Q: What does DFT-PBEsol give for cubic Mg2Si (+3% [111] uniaxial strain)?
A: The transverse speed of sound in a polycrystal is 4.749 km/s and the elastic Debye temperature is 559.4 K.
Measurements on unstrained Mg2Si (Fm-3m) find a Debye temperature of 398 K.

Task: estimate the PBE+D3 result for cubic K3LiBr4 (Pm-3m).
Answer: transverse speed of sound in a polycrystal 1.768 km/s and elastic Debye temperature 182.3 K

Task: estimate the DFT-PBEsol result for Al4P3As (R3m).
Answer: transverse speed of sound in a polycrystal 4.029 km/s and elastic Debye temperature 483.7 K

Q: What does DFT-PBEsol give for orthorhombic Al2GaN3 (Immm)?
A: The transverse speed of sound in a polycrystal is 6.101 km/s and the elastic Debye temperature is 975.6 K.

Q: What does PET-OMAD-S (machine-learned potential) give for tetragonal HfTiNi2Sn2 (P-4m2)?
A: The transverse speed of sound in a polycrystal is 2.757 km/s and the elastic Debye temperature is 350.8 K.

Task: estimate the PET-OMAD-S (machine-learned potential) result for 6H-SiC.
Answer: transverse speed of sound in a polycrystal 7.394 km/s and elastic Debye temperature 1112 K
As measured, SiC (P63mc) has a Debye temperature of 1200 K (6H, 300 K). As measured, SiC (phase not stated) has a transverse speed of sound of 7.5 km/s (ceramic, 298 K, hot-pressed).

Task: estimate the DFT-PBEsol result for Li4ZnCd3As4 (P-43m).
Answer: transverse speed of sound in a polycrystal 2.576 km/s and elastic Debye temperature 316.5 K

Task: estimate the DFT-PBEsol result for zinc-blende ZnTe (biaxial ε_∥ = -0.5%, (111) plane).
Answer: transverse speed of sound in a polycrystal 2.047 km/s and elastic Debye temperature 225.0 K
As measured, unstrained ZnTe (F-43m) has a Debye temperature of 219.3 K (calorimetric, extrapolated to 0 K).

Task: estimate the DFT-PBEsol result for ZnCdSe2 (P-4m2).
Answer: transverse speed of sound in a polycrystal 1.924 km/s and elastic Debye temperature 219.5 K

Task: estimate the DFT-PBEsol result for trigonal ScAlN2 (P3m1) (biaxial ε_∥ = +2.4%, (0001) plane).
Answer: transverse speed of sound in a polycrystal 3.396 km/s and elastic Debye temperature 492.3 K

Task: estimate the PET-OMAD-S (machine-learned potential) result for trigonal Ca3TlCd2 (P-3m1).
Answer: transverse speed of sound in a polycrystal 1.953 km/s and elastic Debye temperature 214.8 K

Task: estimate the DFT-PBEsol result for cubic Zn4Se3S (P-43m).
Answer: transverse speed of sound in a polycrystal 2.409 km/s and elastic Debye temperature 288.1 K

Q: What does DFT-PBE give for TaNb3P4 (C2)?
A: The transverse speed of sound in a polycrystal is 3.882 km/s and the elastic Debye temperature is 509.9 K.

Q: What does PET-OMAD-S (machine-learned potential) give for tetragonal Cd2TeSe (P-4m2)?
A: The transverse speed of sound in a polycrystal is 1.540 km/s and the elastic Debye temperature is 164.2 K.

Task: estimate the DFT-PBEsol result for cubic La4Sb3P (Pm-3m).
Answer: transverse speed of sound in a polycrystal 2.336 km/s and elastic Debye temperature 243.9 K

Task: estimate the PET-OMAD-S (machine-learned potential) result for cubic Mg3PbSe4 (Pm-3m).
Answer: transverse speed of sound in a polycrystal 2.455 km/s and elastic Debye temperature 286.1 K

Task: estimate the DFT-PBEsol result for tetragonal Mg3ZnO4 (P4/mmm) (biaxial ε_∥ = -0.8%, (001) plane).
Answer: transverse speed of sound in a polycrystal 5.010 km/s and elastic Debye temperature 784.0 K

Task: estimate the DFT-PBEsol result for K4Mg4SbP3 (I4mm).
Answer: transverse speed of sound in a polycrystal 2.757 km/s and elastic Debye temperature 305.6 K

Q: What does PET-OMAD-S (machine-learned potential) give for rhombohedral Ca3Ga3SnGe2H3 (R3)?
A: The transverse speed of sound in a polycrystal is 2.572 km/s and the elastic Debye temperature is 325.6 K.

Task: estimate the Stillinger-Weber (force field) result for ZnCd3Se4 (Cm).
Answer: transverse speed of sound in a polycrystal 2.364 km/s and elastic Debye temperature 263.1 K

Q: What does DFT-PBEsol give for cubic ZnS (biaxial ε_∥ = +2.4%, (001) plane)?
A: The transverse speed of sound in a polycrystal is 2.870 km/s and the elastic Debye temperature is 354.7 K.
Experimentally, unstrained ZnS (F-43m) has a transverse speed of sound of 2.776 km/s (295 K, Voigt-Reuss-Hill average of measured elastic constants). Experimentally, unstrained ZnS (zincblende, F-43m) has a Debye temperature of 315 K.

Task: estimate the DFT-PBEsol result for ScInN2 (P3m1) (+1.2% biaxial strain in the (0001) plane).
Answer: transverse speed of sound in a polycrystal 2.930 km/s and elastic Debye temperature 399.2 K

Q: What does DFT-PBEsol give for rhombohedral AlBN2 (R3m) (biaxial ε_∥ = -1.6%, (0001) plane)?
A: The transverse speed of sound in a polycrystal is 6.664 km/s and the elastic Debye temperature is 1105 K.

Task: estimate the DFT-PBE result for cubic Cs3RbBr4 (Pm-3m).
Answer: transverse speed of sound in a polycrystal 1.254 km/s and elastic Debye temperature 113.8 K